Computed values

InPt3Sb in P-6m2, #187 was studied in r²SCAN+rVV10, where its average volume per atom equals 18.9 Å^3/atom.
Within HSE12s, Al3CuLa2 in Cm, #8 is found to have an average volume per atom of 23.1 Å^3/atom.
Within rVV10, ordered In0.25Al0.25Ga0.5Te0.25Se0.75 in Cm, #8 (-0.8% biaxial strain in the (100) plane) is found to have an average volume per atom of 28.3 Å^3/atom.
CrMgCl6 in R-3, #148 was studied in DFT (r2SCAN), where its average volume per atom equals 21.4 Å^3/atom.
Within DFT (LDA), Hg2MgSeTe2 in P3m1, #156 is found to have an average volume per atom of 31.2 Å^3/atom.
Mg5CdTe6 in P31m was studied in PET-OMat-S (machine-learned potential), where its average volume per atom equals 34.8 Å^3/atom.
MgSr2Sb2 in Cmc2_1, #36 (-0.8% uniaxial strain along [001]) was studied in DFT-PBEsol, where its average volume per atom equals 32.9 Å^3/atom.
TiP4 in C2/m, #12 was studied in DFT (LDA), where its average volume per atom equals 16.2 Å^3/atom.
K2ThBr6 in P-31m (+2% uniaxial strain along [11-20]) was studied in HSE06+D3(BJ), where its average volume per atom equals 37.9 Å^3/atom.
8H-zinc sulfide was studied in DFT (LDA), where its average volume per atom equals 18.7 Å^3/atom. In the lab, it shows a volume of 19.71 Å³/atom (8-layer polytype, diffraction).
In2B3P4As in R3m, #160 was studied in DFT (r2SCAN), where its average volume per atom equals 17.2 Å^3/atom.
Within DFT-PBEsol, nickel diarsenide (NiAs2) in C2/c, #15 is found to have an average volume per atom of 17.1 Å^3/atom. Experimentally, NiAs2 (Pnnm) has a volume of 16.29 Å³/atom (diffraction).